r2SCAN+U predicts that FeOBr (Pca21) has a volume of 22.9 Å³ per atom.

r²SCAN predicts that Sc4FeSi (I422) has a volume of 20.1 Å³ per atom.

r²SCAN gives LiAgSn2F10·2H2O (P1) a volume of 11.5 Å³ per atom.

r2SCAN+rVV10 predicts that K7Na7Ta2Nb12O28 (P-3) has a volume of 11.6 Å³ per atom.

r²SCAN predicts that Al2S3 (Pbcn) has a volume of 16.9 Å³ per atom.

r²SCAN predicts that Sc10Ti13N27 (Cm) has a volume of 11.0 Å³ per atom.

r²SCAN gives MnZr2Se4 (C2/m) a volume of 22.3 Å³ per atom.

r2SCAN+rVV10 gives LiCoTaS3 (P3m1) a volume of 16.1 Å³ per atom.

r²SCAN gives MnCoB (Pnma) a volume of 9.5 Å³ per atom.

r²SCAN gives BaBiCuF7 (Pc) a volume of 14.8 Å³ per atom.

When CuSiO3 (R-3) is measured, the volume is 15.50 Å³/atom (diffraction). r2SCAN+U+rVV10 predicts that CuSiO3 (P4/m) has a volume of 14.1 Å³ per atom.

HSE06 predicts that ZnNiFeGaO5 (P3m1) has a volume of 10.6 Å³ per atom.

HSE06 gives La2FeMoO6 (P21/c) a volume of 12.6 Å³ per atom.

r2SCAN+rVV10 gives ordered In0.2Al0.8As (C2) a volume of 23.7 Å³ per atom.

r²SCAN gives Sr4SiSe2 (Pnma) a volume of 32.9 Å³ per atom.

r²SCAN predicts that Ta3Ni2Ga (Cmcm) has a volume of 14.7 Å³ per atom.

r²SCAN predicts that Ni3Pd9B2 (P-3m1) has a volume of 13.8 Å³ per atom.

r²SCAN gives Fe3Pt8Al (C2/m) a volume of 14.4 Å³ per atom.

r²SCAN gives HgAs2S4 (C2) a volume of 26.0 Å³ per atom.

r²SCAN predicts that Cs3MgInSn3 (P21/m) has a volume of 46.3 Å³ per atom.

r²SCAN gives Sr5GeAs2 (P21/c) (spin-paired calculation) a volume of 34.5 Å³ per atom.

r²SCAN predicts that Rh3PtAl4 (P4/mmm) has a volume of 13.5 Å³ per atom.

r²SCAN gives Ba3Al2N4 (Pnma) a volume of 17.7 Å³ per atom.

r2SCAN+rVV10 gives Sc2SnSiSe6 (P-1) a volume of 27.1 Å³ per atom.

r²SCAN predicts that B6O3N4 (Fdd2) has a volume of 9.8 Å³ per atom.

r²SCAN predicts that Fe3CoCuAl5 (Pm) has a volume of 12.3 Å³ per atom.

r²SCAN predicts that Sc9B (C2/m) has a volume of 22.7 Å³ per atom.

r2SCAN+rVV10 gives AgRuO(PO4) (Pmc21) a volume of 11.5 Å³ per atom.

r²SCAN gives Ba2NbMoO6 (Pm-3m) a volume of 13.7 Å³ per atom.

HSE06 gives Fe2W2O9 (Cmc21) a volume of 14.4 Å³ per atom.

r²SCAN gives Ba2AuAs (Fm-3m) a volume of 31.8 Å³ per atom.

r²SCAN gives Hf2TaC2N (Immm) a volume of 11.7 Å³ per atom.